| compound | symmetry | theory | longitudinal sound speed cl [km/s] | transverse sound velocity [km/s] | ΘD [K] | observed |
|---|---|---|---|---|---|---|
| zincblende ZnS | - | OFR2 | 5.41 | 2.84 | 349 | longitudinal speed of sound = 5.38 km/s (sphalerite, isotropic polycrystal average), transverse speed of sound = 2.56 km/s (sphalerite), Debye temperature = 315 K (zincblende) |
| galena (PbS) | Fm-3m, cubic | PBE+D3 | 3.64 | 2.06 | 221 | longitudinal speed of sound = 3450 m/s, or 3.45 km/s (300 K, ultrasonic pulse-echo), transverse speed of sound = 1910 m/s (NaCl type), Debye temperature = 227 K (200 K, calorimetric) |
| tetragonal LiYF4 | I4_1/a, tetragonal | r²SCAN+rVV10 | 5.77 | 2.86 | 416 | - |
| BaMn2P2 | I4/mmm | AM05 | 5.28 | 2.99 | 376 | Debye temperature = 348 K (ThCr2Si2-type tetragonal, single crystal, calorimetric, low-temperature heat capacity) |
| orthorhombic CeTe3 | Cmcm, orthorhombic | rev-vdW-DF2 | 3.19 | 1.78 | 181 | - |
| B2 CuZn | - | optB86b-vdW | 4.47 | 1.97 | 248 | Debye temperature = 288 K (from elastic constants, low-temperature elastic constants) |
| ThCr2Si2-type BaPd2As2 | - | r²SCAN+D4 | 4.03 | 2.17 | 260 | BaPd2As2 (ThCr2Si2-type tetragonal, I4/mmm): Debye temperature = 144 K (single crystal, calorimetric, specific heat) |
| Mo2BC | Cmcm | r²SCAN+D3 | 8.37 | 4.82 | 732 | Debye temperature = 529 K (orthorhombic, calorimetric, counted per Mo atom only) |
| IrSb3 | Im-3 | revPBE+D3 | 4.59 | 2.62 | 297 | longitudinal speed of sound = 4675 m/s, or 4.675 km/s (skutterudite, 298 K, ultrasonic), transverse speed of sound = 2717 m/s (skutterudite, 298 K, ultrasonic), Debye temperature = 303 K (skutterudite) |
| W | Im-3m | rVV10 | 5.20 | 2.85 | 372 | longitudinal speed of sound = 5.41 km/s (bulk (plate) velocity, drawn), transverse speed of sound = 2.88 km/s, Debye temperature = 400 K (low-temperature value) |
| Mn3Sn | P63/mmc | LDA | 5.42 | 2.57 | 360 | - |
| BiCuOSe | P4/nmm | PBEsol | 3.88 | 2.00 | 258 | longitudinal speed of sound = 3.29 km/s (polycrystal, 295 K, ultrasonic pulse-echo), transverse speed of sound = 1.9 km/s (polycrystal, 295 K, ultrasonic pulse-echo), Debye temperature = 243 K (from elastic constants) |